Simulation summary

In$_{3}$CsBr$_{4}$ [#65], in the TlIn$_{3}$Br$_{4}$ lattice by DFT-HSE06 => computed VBM–CBM gap 2.15 eV
Zn$_{5}$SSe$_{4}$ [#139] by MACE-MPA-0 (machine-learned potential) => min. optical phonon freq. at Γ (imag. as negative) -75.84 cm-1
NiPd$_{2}$ [#139] by SevenNet-l3i5 (machine-learned potential) (remark: doubtful: it relaxed to a cell whose proportions differ from the given one's by over 8%) => min. optical phonon freq. at Γ (imag. as negative) 126.9 cm-1
GaInS$_{3}$ [#36] by r²SCAN+D3(BJ) => cell parameter a 3.762 Å, unit cell dimension b 19.23 Å, lattice parameter c 6.154 Å, volumetric mass density 4.188 g/cm³, mean nearest-neighbour distance 2.327 Å, min. S–1NN distance 2.230 Å [experiment: a = 3.811, b = 19.06, c = 6.194 Å (on the paper's own axes)]